Simulation summary

PBEsol predicts that NaLuPo2 [R-3m] (+1.6% uniaxial strain along [11-20]) has a lowest zone-center optical phonon frequency (negative if imaginary) of 68.59 1/cm.

As measured, FeGeO3 (C2/c) has a volume of 11.36 Å³/atom (diffraction). r2SCAN+rVV10 gives FeGeO3 [Pmma, No. 51] (remark: doubtful: two programs disagree under rVV10) a cell volume per atom of 11.5 Å^3/atom.

r²SCAN predicts that Al2CO [P-4m2, No. 115] ((001) in-plane biaxial strain of +3%) has an energy relative to the unstrained structure of 14.59 meV atom⁻¹ and a mean in-plane stress σ_∥ (positive = tensile) of 7.032 GPa.

WC gives Ca6SSe5 [C2/m, No. 12] a calculated electronic band gap of 1.99 eV.